Computed values

[PET-OMat-S (machine-learned potential)] Pd3Fe (C2/m, monoclinic): heat of formation = -0.08 eV/atom; vs lab value: Pd3Fe (Pm-3m): formation enthalpy -63.99 kJ/mol (high-temperature direct synthesis calorimetry)
[LDA] AuVC2O6 (R-3, rhombohedral) (remark: doubtful): heat of formation = -1.46 eV/atom
[LDA] V2S2SeTe (P3m1, trigonal) (remark: doubtful: it includes the strain energy of another functional's geometry): heat of formation = -0.77 eV/atom
[PBEsol+D3(BJ)] ordered HgS0.6Te0.4 (I-4m2, tetragonal): heat of formation = -0.14 eV/atom
[PET-MAD-S 1.6 (machine-learned potential)] Ti4PdPt3Si4 (P-43m, cubic): heat of formation = -0.94 eV/atom
[LAK] Hf2GeSiO8 (I-4m2): heat of formation = -3.24 eV/atom
[r2SCAN] AuPb2Sn2 (Ccc2, orthorhombic): heat of formation = -0.01 eV/atom
[MACE-MPA-0 (machine-learned potential)] Ge7S3Se4 (R3m), R3m order with 43% unlike pairs: heat of formation = -0.21 eV/atom
[MACE-MPA-0 (machine-learned potential)] Zr2GeSiS8 (Pmmm, orthorhombic): heat of formation = -0.72 eV/atom
[LDA] ordered InSe0.5S0.5 (Pmn2_1, orthorhombic) (remark: doubtful: it includes the strain energy of another functional's geometry): heat of formation = -0.54 eV/atom
[PW91] B1 silicon carbide: heat of formation = 0.48 eV/atom; vs lab value: SiC (3C, F-43m): formation enthalpy -62.7 kJ/mol, or -0.325 eV/atom (298 K)
[PET-OMat-S (machine-learned potential)] Zn2SnSe2Te (I4/mmm): heat of formation = -0.26 eV/atom
[PBEsol] ordered W0.5Mo0.5Se2, free-standing 2D crystal: heat of formation = -0.64 eV/atom
[PBE+U] Tl5CrO4 (Pmmn, orthorhombic): heat of formation = -1.07 eV/atom
[SevenNet-0 (machine-learned potential)] Fe2Pt3CoNi2 (Pmm2): heat of formation = -0.07 eV/atom
[SevenNet-l3i5 (machine-learned potential)] Ba3HfSn2O9 (Cmmm, orthorhombic): heat of formation = -2.60 eV/atom